DFT results

1. Sc6P3TeSe2 (C2/m): SevenNet-0 (machine-learned potential) volume 21 Å³/atom
2. ScPdCu4 (F-43m): SCAN+rVV10 volume 13 Å³/atom
3. MoS2 (molybdenum(IV) sulfide) (P42/mnm): r2SCAN volume 18 Å³/atom; vs experiment: MoS2 (R3m): volume 17.61 Å³/atom (diffraction)
4. InBiSe (P21/m): LDA volume 31 Å³/atom
5. ordered Mg0.5Zn0.5S (I-42d), at p = 3 GPa: MACE-MPA-0 (machine-learned potential) volume 21 Å³/atom
6. ordered AlAs0.25Sb0.75 (Pmm2): PET-MAD-S 1.6 (machine-learned potential) volume 28 Å³/atom
7. InGaPBi (P3m1): PET-OMAD-S (machine-learned potential) volume 28 Å³/atom
8. SrAgSb (P-6m2): SCAN volume 29 Å³/atom; vs experiment: SrAgSb (P63/mmc): volume 27.93 Å³/atom (diffraction)
9. Mg3Zr (P4/mmm): PBEsol volume 22 Å³/atom
10. Pb2AlTaO6 (Fm-3m), at p = 3 GPa: GAM volume 12 Å³/atom
11. rutile vanadium dioxide: PET-OMat-S (machine-learned potential) (remark: doubtful: it relaxed to a cell whose proportions differ from the given one's by over 8%) volume 10 Å³/atom; vs experiment: volume 9.77 Å³/atom (diffraction)
12. K2NbF4 (I4/mmm): HSE06 (remark: doubtful: it relaxed to a cell whose proportions differ from the given one's by over 8%) volume 18 Å³/atom
13. Ba2CdTeO6 (R-3), +3.6% (0001) biaxial strain: SevenNet-0+D3(BJ) (machine-learned potential) volume 16 Å³/atom
14. LaMoN3 (Pmc21): r2SCAN+SOC volume 13 Å³/atom
15. Zr2Nb2CN (P2/m): r2SCAN+D3(BJ) volume 15 Å³/atom
16. Cd4SbAsI2 (I-4): PET-OMat-S (machine-learned potential) volume 38 Å³/atom